Computed values

crystal; symmetry; system; method; remark; result; experimental value
tantalum molybdenum sulfide TaMoS₄; Pmmn, #59; sheet, 1 layer; PBE+D3(BJ); -; cleaving energy 0.56 J/m^2; -
indium gallium selenide InGaSe₂; P3m1, #156; sheet, 1 layer; HSE06@PBE; -; theoretical band gap 2.35 eV; -
AlB5N3P3; Cm; neutral N-on-P antisite (site 2 of 3), 36-atom cell, from the pure elements; PBE+D3(BJ); -; defect formation energy -0.83 eV; -
lanthanum yttrium tantalum oxide LaYTa₂O₈; C2, #5; neutral interstitial Cu, 24-atom cell, from the pure elements; PET-OMat-S (machine-learned potential); -; defect formation energy 3.63 eV; -
In₄TeSeS₂; P3m1, #156; -; r2SCAN+D3(BJ)-ATM; doubtful; ⟨ε_∞⟩ 7.235; -
copper selenide CuSe; F4̄3m, #216; (110) surface plane, 5.7 Å film; PBE+D4; -; work function φ 5.73 eV; -
Hf₂SSe₂Te; Pm, #6; sheet, 2 layers; PBE+D3(BJ); -; "mean nearest-neighbour (NN) spacing 2.633 Å; z_max − z_min of the atomic positions 9.816 Å; mean layer spacing 6.325 Å"; -
magnesium zinc oxide MgZn₂O₃; P3m1, #156; (112̄0) surface plane, 9.8 Å film; PBE+D3(BJ); doubtful: it includes the strain energy of another functional's geometry; surface energy γ 1.31 J/m^2; -
magnesium silicide Mg₂Si; Fm3̄m, #225; -; PET-OMat-S (machine-learned potential); -; average volume per atom 21.5 Å3/atom; volume 21.22 Å³/atom (diffraction)
PbSiGe₆; Amm2, #38; -; r²SCAN; -; average distance from Pb to its 4 nearest neighbors 2.626 Å; -
cadmium mercury zinc selenide CdHgZnSe₃; P3m1, #156; (112̄0) surface plane, 4.3 Å film; PBE; -; "mean nearest-neighbour (NN) spacing 2.511 Å; slab thickness d between the centres of the outermost atoms 2.731 Å; minimum interatomic distance 2.400 Å"; -
barium zinc arsenide BaZn₂As₂; Pnma, #62; (010) surface plane, 4.2 Å film; revPBE+D3(BJ); -; theoretical E_g^dir 0.942 eV; -